| formula | symmetry | case | theory | remark | result | measured |
|---|---|---|---|---|---|---|
| Mo₃HfN₂ | P4mm | - | PBEsol | - | bulk modulus 295 GPa | - |
| stannite Cu2ZnGeSe4 | I-42m | - | OFR2 | - | volume 21.4 Å³/atom | volume = 21.73 Å³/atom (diffraction) |
| ZnCuAgY₃Al₃ | P6̄ | fixed Mg₃Y₃AgCuZn cell | r²SCAN | - | density of states within about 0.2 eV of the Fermi level 0.463 states/eV per atom | - |
| Pd₃Ni₂Ir₄ | Immm | - | MACE-MPA-0 (machine-learned potential) | - | volume 14.0 Å³/atom | - |
| Al₃Zr₂Hf₂ | P6/mmm | - | LAK | doubtful: it includes the strain energy of another functional's geometry | formation energy -0.45 eV/atom | - |
| CoAsO₄ | C2/m | - | rev-vdW-DF2 | - | volume 10.5 Å³/atom | - |
| V₆Hf₂SiGe₃ | C2 | - | MACE-MPA-0 (machine-learned potential) | - | formation energy -0.29 eV/atom | - |
| Sc₄Se₃Te₃ | R3̄m | +1.5% biaxial (0001) strain at constant perpendicular cell length | HSE06+D3 | - | mean distance to the nearest neighbour 2.773 Å; shortest distance from Sc to its first shell of neighbours 2.627 Å; longest distance from Sc to its first shell of neighbours 2.890 Å | - |
| RuTa₂C | P6₃/mmc | under 15 GPa | PET-OMat-S (machine-learned potential) | - | volume 13.2 Å³/atom | - |
| GeHfO₃ | Pm3̄m | - | HSE06 | doubtful: two programs disagree under PBEsol | formation energy -2.19 eV/atom | - |
| Mo3Si4Ge2 | C2 | - | PBEsol | - | formation energy -0.43 eV/atom | - |
| kesterite Cu2ZnSiS4 | I-4 | - | HSE06 | - | mean electron effective mass 0.24 m_e | - |
| Ta₅CN₄ | R3̄m | under 4.5 GPa | r²SCAN | - | change in volume -1.302 % | - |
| ZrHfIn₂F₁₀ | Cm | fixed In₂ZrTiF₁₀ cell | PBEsol | - | mean distance to the nearest neighbour 2.071 Å; mean distance from the Hf site to its 6 nearest neighbours 2.006 Å | - |
| Cu₆CaSi₂ | P4/mmm | - | LAK | - | density of states within about 0.2 eV of the Fermi level 0.265 states/eV per atom | - |
| Sc₃Ba₇N₂ | I4/mmm | - | r²SCAN | - | density 3.828 g/cm³; mean distance to the nearest neighbour 2.876 Å; lattice constant a 5.042 Å; lattice constant c 38.38 Å; mean distance from the Sc site to its first shell of neighbours 3.985 Å | - |
| V₄Al₅Ti₃Zr₄ | I4mm | - | PET-OMat-S (machine-learned potential) | without LO-TO splitting | highest zone-center phonon frequency 359 cm-1 | - |
| Hf2ZrTiO8 | C2/m | +0.5% biaxial strain in the (001) plane | evGW0@r2SCAN | - | theoretical smallest direct gap 4.772 eV | - |
| cubic quadruple perovskite Mn₇LaO₁₂ | - | under 2 GPa | r²SCAN | - | density of states within about 0.4 eV of the Fermi level 0.156 states/eV per atom; spin polarisation near the Fermi level 99.82 %; largest spin moment on one atom 3.898 μB | Mn7LaO12 (monoclinic quadruple perovskite I2/m, C2/m) at ambient pressure: ordered moment = 3.86 μB (for Mn, 1.5 K, neutron powder diffraction) |
| Ge₂H₄O₂SSe | Pc | under 1 GPa | r2SCAN+D3(BJ)-ATM | - | mean electron effective mass 0.82 m_e | - |
| TiMnFePt | Pmmm | - | MACE-MPA-0 (machine-learned potential) | doubtful: it relaxed to a cell whose proportions differ from the given one's by over 8%; without LO-TO splitting | highest zone-center phonon frequency 263 cm-1 | - |
| AuBe5-type Ni₅U | - | biaxial ε∥ = +3%, (001) plane | PBEsol | - | energy relative to the unstrained cell 18.41 meV/atom; mean in-plane stress, positive in tension 7.625 GPa | - |
| BiMg₂PO₆ | Cmcm | - | PBEsol | - | volume 12.3 Å³/atom | BiMg2PO6 (Pnma): volume = 12.25 Å³/atom (diffraction) |
| Ga₃Pu | Pm3̄m | - | PET-OMat-S (machine-learned potential) | - | formation energy -0.42 eV/atom | - |